chalcopyrite CuFeS2: calculated and measured properties

Formation energy: expt.: -194 kJ/mol, or -0.502 eV per atom (formation enthalpy, at 298.15 K, from equilibrium measurements); -181 kJ/mol, or -0.469 eV/atom (formation enthalpy, tetragonal) | calculated: r2SCAN0 -0.714 eV/atom; LAK -0.626 eV/atom; vdW-DF2 -0.512 eV/atom; BLYP -0.457 eV/atom; LDA -0.361 eV/atom; r2SCAN+rVV10 -0.529 eV/atom; OFR2 -0.411 eV/atom; PBE0 -0.59 eV/atom; PBE -0.376 eV/atom; HSE06 -0.585 eV/atom; MS2 -0.313 eV/atom; vdW-DF-cx -0.377 eV/atom; r²SCAN -0.539 eV/atom; PBEsol -0.369 eV/atom
Bulk modulus: expt.: 69.9 GPa (chalcopyrite, tetragonal, powder, high-pressure X-ray diffraction); 77 GPa (chalcopyrite, tetragonal, 300 K, high-pressure powder neutron diffraction) | calculated: r²SCAN 83 GPa
Debye temperature: expt.: 319 K (tetragonal chalcopyrite, ceramic, 300 K, from elastic constants, derived from ultrasonic sound velocities); 294 K (chalcopyrite) | calculated: LDA 275 K; PBE+U 268 K; revTPSS 276 K; PBE0 318 K; r2SCAN+D4 317 K; B3LYP 329 K; MS2 304 K; PBE 298 K; optB88-vdW 292 K; BLYP 315 K; RPBE 302 K; PBEsol 280 K; HSE06 317 K; r²SCAN 321 K
Lattice constant c: expt.: 10.412 Å (chalcopyrite, powder, stoichiometric); 10.425 Å (polycrystal, powder X-ray diffraction); 10.422 Å (chalcopyrite, tetragonal, 300 K, powder neutron diffraction) | calculated: HSE06 10.51 Å; r2SCANh 10.45 Å; r2SCAN0 10.51 Å; revTPSS 10.29 Å; PBE 10.38 Å; PBE0 10.51 Å; r²SCAN 10.4 Å; BEEF-vdW 10.5 Å; rev-vdW-DF2 10.3 Å; BLYP 10.61 Å; PBEsol 10.16 Å; rVV10 10.41 Å; LDA 10.02 Å; LAK 10.64 Å
Mean speed of sound: expt.: 2.831 km/s (polycrystal, 97% dense, ultrasonic) | calculated: r²SCAN 2.84 km/s